wurtzite GaP (P63mc), -0.75% biaxial strain in the (10-10) plane / r²SCAN / calculated Eg: 1.66 eV; vs lab value: GaP (P63mc): band gap 2.19 eV (nanostructure, film, 10 K, photoluminescence excitation)
Ba1 H3 I1 Sr1 (C2/m) / PBEsol / bulk modulus B0: 33 GPa
B3N2P (R32) / GFN1-xTB (tight binding) / calculated smallest valence-to-conduction band gap at the same k-point: 2.160 eV
LiCd2GaTe4 (I-42m), at 3 GPa / DD-RSH-CAM / calculated Eg: 2.61 eV
Pb1 S1 Sn1 Te1 (P2/m) / PBEsol / bulk modulus B0: 53 GPa
NH4At (Imm2), +2% biaxial strain in the (001) plane / PBEsol+D3 / calculated Eg: 3.35 eV
S1 Se2 Te1 Zr2 (Pm), uniaxial [001] strain of +0.8% / HSE06+D3(BJ) (remark: doubtful: the gap is so narrow that the bands may be crossed or inverted) / calculated smallest valence-to-conduction band gap at the same k-point: 0.442 eV
As1 K1 Li1 Rb1 (F4̄3m) / PET-MAD-S 1.6 (machine-learned potential) / mean atomic volume: 32.5 A^3/atom